Calculated properties

Compound; Symmetry; Method; Result; experiment
PbBrCl3; P21/c; HSE06 hybrid DFT; calculated least direct gap 3.20 eV; -
ordered W0.5Mo0.5Se2; No. 187; HSE06+D3; "calculated least direct gap 1.86 eV; calculated band gap with spin-orbit coupling 1.06 eV; density 8.74 g/cm³; energy above competing phases 1 meV/atom"; "W0.5Mo0.5Se2 (monolayer, P63/mmc): optical gap 1.57 eV (monolayer, 300 K, photoluminescence); W0.5Mo0.5Se2 (alloy, P63/mmc): smallest direct gap 1.6 eV (80 K, reflectance)"
double perovskite Ca2AlNbO6; -; HSE06 hybrid DFT; calculated least direct gap 5.17 eV; -
3R-cuprous aluminate; -; r2SCAN meta-GGA; calculated least direct gap 2.86 eV; -
K2TeCl4; No. 123; HSE06 hybrid DFT; calculated least direct gap 2.15 eV; -
LiZnSiPN4; No. 7; HSE06 hybrid DFT; calculated least direct gap 5.98 eV; -
SiOTe; No. 36; HSE06 hybrid DFT; calculated least direct gap 3.10 eV; -
TaO(AsO4); No. 62; GGA-PBEsol; calculated least direct gap 3.98 eV; -
ordered K0.5Na0.5BiS2; No. 12; r2SCAN meta-GGA; calculated least direct gap 2.06 eV; -
yttrium sesquichloride; No. 12; HSE06 hybrid DFT; calculated least direct gap 1.33 eV; optical gap 1.14 eV (at room temperature, from optical reflectance, on a pressed powder)
Ca3GaAs3; No. 62; r2SCAN meta-GGA; calculated least direct gap 0.74 eV; -
Ca2RhH7; R-3m; HSE06 hybrid DFT; calculated least direct gap 4.14 eV; -
MoO3; P31m; r2SCAN meta-GGA; calculated least direct gap 3.04 eV; MoO3 (orthorhombic alpha-MoO3, Pnma): smallest direct gap 3.2 eV (nanostructure, diffuse reflectance spectroscopy)
KYO2; P63/mmc; HSE06 hybrid DFT; calculated least direct gap 5.87 eV; -
LaAgO2; I41/amd; HSE06 hybrid DFT; calculated least direct gap 2.73 eV; -
KGeAs; R3m; HSE06 hybrid DFT; calculated least direct gap 1.08 eV; -
Li3Al2Nb3O12; No. 148; HSE06 hybrid DFT; calculated least direct gap 4.23 eV; -
PtPI; No. 216; HSE06 hybrid DFT; calculated least direct gap 1.31 eV; -
CuScTe2; No. 156; HSE06 hybrid DFT; "calculated least direct gap 1.61 eV; density 5.74 g/cm³; energy above competing phases 16 meV/atom"; -
β-Na2ThF6; -; HSE06 hybrid DFT; calculated least direct gap 9.23 eV; -
ordered K0.5Li1.5Se; No. 164; HSE06 hybrid DFT; calculated least direct gap 3.95 eV; -
strontium aluminosilicate; No. 147; HSE06 hybrid DFT; calculated least direct gap 6.83 eV; -
Na2TlBS3; No. 8; r2SCAN+rVV10; calculated least direct gap 2.56 eV; -
ZrOSe; No. 62; r2SCAN meta-GGA; calculated least direct gap 2.07 eV; -
RbFeSe2; Immm; HSE06 hybrid DFT; calculated least direct gap 2.17 eV; -
Zn(BrO3)2; No. 143; HSE06 hybrid DFT; calculated least direct gap 5.40 eV; -
SrMgGe; No. 62; HSE06 hybrid DFT; calculated least direct gap 0.42 eV; -
bismuth sulfobromide; No. 62; HSE06 hybrid DFT; calculated least direct gap 2.77 eV; BiSBr (Pnma): smallest direct gap 2.03 eV (film, photothermal deflection spectroscopy)
metaboric acid; No. 166; HSE06 hybrid DFT; "calculated least direct gap 10.17 eV; density 3.35 g/cm³"; HBO2 (I, cubic, P-43n): density 2.486 g/cm³
Tl2Mn2ThSe5; C2/m; HSE06 hybrid DFT; calculated least direct gap 2.18 eV; -
Tl2Be3S4; No. 21; r2SCAN meta-GGA; calculated least direct gap 1.58 eV; -
BeThO3; P21/m; HSE06 hybrid DFT; calculated least direct gap 5.81 eV; -